RuCu5 (R32)
functional: DFT (PBEsol)
ΔH_f: 0.21 eV atom⁻¹

RhPTe (P213)
functional: DFT (PBEsol)
hole effective mass m_h* harmonically averaged over directions: 0.286 m0
modulus of rigidity (Hill average): 90.80 GPa
Hill Young's modulus E_H: 227.1 GPa
elastic stiffness coefficient c11: 315.2 GPa
elastic stiffness coefficient c12: 70.01 GPa

Ba2IrNZn (P4/mmm, #123), under uniaxial strain of -2% in the [110] direction
functional: HISS
lowest optical phonon frequency at Γ (imaginary shown as negative): 24.42 cm-1

Pb5SSe2Te2 (I4mm, #107)
functional: r2SCAN meta-GGA
ΔH_f: -0.58 eV atom⁻¹

Cd3HgMg2Se6 (P3m1, #156)
functional: PET-OMat-S (machine-learned potential)
elastic stiffness coefficient c44: 13.48 GPa
Voigt-Reuss-Hill Poisson ratio ν_VRH: 0.345
longitudinal wave velocity of the polycrystalline aggregate: 3.574 km/s
transverse sound velocity v_t of the polycrystalline aggregate: 1.738 km/s
θ_D from elastic constants: 189.1 K

Heusler Co2NbSn
functional: HISS
computed band-gap energy: 0.00 eV

AgAlSSe (I2_12_12_1, #24)
functional: DFT (PBEsol)
ΔH_f: -0.66 eV atom⁻¹

KNbO3 (R-3, #148)
functional: DFT (PBEsol)
V/N: 15.0 Å³ per atom
measured: KNbO3 (P4mm): volume 12.98 Å³/atom (diffraction)

BeCdSe4Zn2 (Pmm2, #25)
functional: HSE06 hybrid DFT
computed direct band gap: 2.438 eV

AlPt4Ta (F-43m, #216)
functional: DFT (PBEsol)
lowest optical phonon frequency at Γ (imaginary shown as negative): -109.0 cm-1

YCo2SiP (I4mm)
functional: HSE06 hybrid DFT
magnetic moment per atom: 0.32 μB/atom

AlGa3N4 (R3m, #160)
functional: GFN1-xTB (tight binding)
V/N: 12.8 Å³ per atom

tetragonal BaO2 (I4/mmm, #139), (110) in-plane biaxial strain of -1.5%
functional: GW (G₀W₀@HSE06)
computed band-gap energy: 4.39 eV

AlAs2In5Sb4 (P3m1, #156), fixed Ga5AlAs2Sb4 cell
functional: HSE06 hybrid DFT
computed band-gap energy: 0.68 eV

AgZn2InO4 (I-42m), -3% uniaxial strain along [110]
functional: PET-MAD-S 1.6 (machine-learned potential)
remark: without LO-TO splitting
highest Γ-point phonon frequency: 584 cm-1

Pb4Hg2Se3Te3 (Cm)
functional: SevenNet-l3i5 (machine-learned potential)
ΔH_f: -0.32 eV atom⁻¹

cubic N4Si3, +5.4% shear deformation between [001] and [110]
functional: OFR2
computed direct band gap: 2.727 eV
measured: unstrained N4Si3 (γ, spinel, Fd-3m): band gap 5.05 eV (direct)

AlO3Y (P2_1/m, #11)
functional: r2SCAN meta-GGA
mean Al-site bond distance (CN = 7): 2.177 angstrom

AlAuNiZr (P-3m1, #164)
functional: BEEF-vdW
density of states within about 0.2 eV of the Fermi energy: 0.545 states/eV per atom

Ag6Zn (C2/m, #12)
functional: DFT (PBEsol)
remark: without LO-TO splitting
highest Γ-point phonon frequency: 170 cm-1

O6Ta2Zn (P4_2/mnm, #136), under uniaxial strain of -3% in the [001] direction
functional: r2SCAN meta-GGA
lattice constant a: 4.789 angstrom
lattice constant c: 8.914 angstrom
ρ_calc: 8.500 g/cm³
average nearest-neighbor distance: 1.981 angstrom
shortest O–X distance (X in the first shell): 1.962 angstrom
d_max from O to its first coordination shell: 2.108 angstrom

BaCdH6Ru (Cm, #8)
functional: DFT (PBEsol)
hole effective mass m_h* harmonically averaged over directions: 1.519 m0
modulus of rigidity (Hill average): 25.51 GPa
Hill Young's modulus E_H: 65.83 GPa
Voigt-Reuss-Hill Poisson ratio ν_VRH: 0.290
longitudinal wave velocity of the polycrystalline aggregate: 3.912 km/s

AgInTe2 (I-42d), -2.4% biaxial strain in the (100) plane, other dimensions held
functional: TASK
computed direct band gap: 1.169 eV
measured: unstrained AgInTe2 (I-42d): smallest direct gap 1.12 eV (300 K, absorption)

Al2WO6 (P-31m), -2.4% biaxial strain in the (0001) plane
functional: DFT (PBEsol)
strain energy: 16.54 meV/atom
mean in-plane normal stress in the tension-positive convention: -12.16 GPa

L21 Fe2MnSi, under uniaxial strain of -0.75% in the [001] direction
functional: HSE06 hybrid DFT
magnetic moment per atom: 2.39 μB/atom
measured: unstrained Fe2MnSi (L2_1, Fm-3m): saturation moment per atom 0.6 μB (5 K, bulk, prepared at 900 C)

Li6ZrSn (Amm2)
functional: DFT (PBEsol)
ΔH_f: -0.05 eV atom⁻¹

BeS5Zn4 (R3m, #160)
functional: DFT (PBEsol)
V/N: 18.2 Å³ per atom

I4In2Sr (C2/m, #12), (010) in-plane biaxial strain of -0.8%
functional: r²SCAN50
computed direct band gap: 5.026 eV

ErMoO6Ra2 (Fm-3m, #225)
functional: PBEsol+U
magnetic moment per atom: 0.29 μB/atom

Si7Sn (R3, #146), fixed GeSi7 cell
functional: GFN1-xTB (tight binding)
density of states within about 0.2 eV of the Fermi energy: 0.142 states/eV per atom

Co4Ni (I4/m, #87)
functional: DFT (PBEsol)
magnetic moment per atom: 1.42 μB/atom

BaLa2Mn (R3m, #160)
functional: DFT (PBEsol)
ΔH_f: 0.36 eV atom⁻¹